| compound | symmetry | case | functional | remark | result | expt. |
|---|---|---|---|---|---|---|
| ordered IrNiSi0.5Ge1.5 | Pm, #6 | - | PBE | - | density of states within about 0.2 eV of the Fermi level 0.365 states/eV per atom | - |
| KLaSn2O6 | P4/mmm, #123 | pressure: 10 GPa | CHGNet 0.3.0 (machine-learned potential) | - | volume 13.1 Å³/atom | - |
| TaSSe | P6_3mc, #186 | - | PBE | - | density of states within about 0.2 eV of the Fermi level 0.794 states/eV per atom | - |
| SnMoS4 | - | sheet | PBEsol | doubtful: it includes the strain energy of another functional's geometry | formation energy -0.37 eV/atom | - |
| Ga2NP | P-4m2, #115 | - | LDA | - | bulk modulus 128 GPa | - |
| Ga4P3Sb | Amm2 | on the lattice of Ga4P3As | LDA | - | lowest optical phonon at the zone centre (negative if imaginary) 18.57 cm⁻¹ | - |
| ordered Mg0.2Zn0.8S | R3m, #160 | -3.6% axial strain in the [11-20] direction | r2SCAN | - | mean transverse strain 1.021 % | - |
| ScCu2 | I4/mmm, #139 | - | PBEsol | - | formation energy -0.25 eV/atom | - |
| Tl3NbSe4 | I-43m, #217 | - | PBEsol | - | hole mass (harmonic mean over directions) 0.624 m_e | - |
| GaSbN2 | P3m1, #156 | - | PBEsol | - | computed band gap 0.00 eV | - |
| GaAl3N4 | Pm | - | PBEsol | - | formation energy -1.29 eV/atom | - |
| H2CdO2 | P-3m1, #164 | biaxial ε∥ = -0.8%, (0001) plane | LDA | - | energy relative to the unstrained cell 0.613 meV/atom; mean in-plane stress, positive in tension -1.397 GPa | - |
| cubic perovskite CaHfO3 | Pm-3m | at 6 GPa | PBE | doubtful | hole mass (harmonic mean over directions) 1.276 m_e | - |
| NbVN2 | Ama2, #40 | - | vdW-DF-cx | - | density of states within about 0.4 eV of the Fermi level 0.316 states/eV per atom | - |
| ordered Hf0.5Zr0.5O2 | P-4m2, #115 | biaxial ε∥ = -3%, (100) plane | PBEsol | - | energy relative to the unstrained cell 20.45 meV/atom; mean in-plane stress, positive in tension -10.49 GPa | - |
| RbMgNdHg | F-43m, #216 | - | MS2 | not the ground state | formation energy 0.17 eV/atom | - |
| vanadium monoxide | R-3m, #166 | +0.5% axial strain in the [0001] direction | mBJ | - | largest spin moment on one atom 2.456 μB | - |
| ordered PbZr0.5Ti0.5O3 | P4mm, #99 | -1% axial strain in the [110] direction | PBEsol | - | energy relative to the unstrained cell 0.727 meV/atom; uniaxial stress, positive in tension -1.684 GPa | - |
| PbAl2HfO6 | I-42m, #121 | - | PBE | - | hole mass (harmonic mean over directions) 0.756 m_e | - |
| ZrSi2O6 | C222, #21 | - | r2SCAN+SOC | - | computed band gap 5.59 eV | - |
| Ba2HfSi2O8 | P4bm, #100 | - | WC | - | computed band gap 4.46 eV | - |
| ordered LiTa0.5Nb0.5O3 | R-3, #148 | pressure: 2 GPa | PBE | - | volume 10.7 Å³/atom | - |
| LaYTi2O6 | P4/mmm, #123 | pressure: 9 GPa | PBEsol | - | volume 11.2 Å³/atom | - |
| ordered Ga1.5Al1.5N2As | Pmm2, #25 | -1% axial strain in the [010] direction | PBEsol | - | volume 14.1 Å³/atom | - |
| silver zinc tin sulfide | I-4, #82 | - | HSE06@PBE | - | computed band gap 1.51 eV | - |
| ordered In0.5Ga0.5AlO3 | R3, #146 | - | PBE+D3(BJ) | doubtful: it includes the strain energy of another functional's geometry | formation energy -2.37 eV/atom | - |
| bismuth(III) selenide | Pnma, #62 | biaxial ε∥ = -3%, (010) plane | PBE+D3(BJ) | - | electron effective mass 0.24 m_e | unstrained Bi2Se3 (R-3m): electron mass = 0.16 m_e (density-of-states, from transport, extrapolated to band edge) |
| hexagonal Mg2Ni | - | biaxial ε∥ = -1.2%, (11-20) plane | EAM (force field) | doubtful: it relaxed to a cell whose proportions differ from the given one's by over 8% | volume 19.0 Å³/atom | unstrained Mg2Ni (P6222): volume = 17.25 Å³/atom (diffraction) |
| MgScAgTl | F-43m, #216 | - | r2SCAN | - | formation energy -0.28 eV/atom | - |
| ordered Al0.5Ga0.5P0.5As0.5 | Cm, #8 | - | LAK | - | computed smallest direct gap 2.345 eV | - |
| ordered NbS0.75SeTe0.25 | P3m1, #156 | - | r2SCAN+D3(BJ) | - | formation energy -1.01 eV/atom | - |
| AlBNP | P-6m2, #187 | - | HSE06@PBE | - | computed band gap 1.26 eV | - |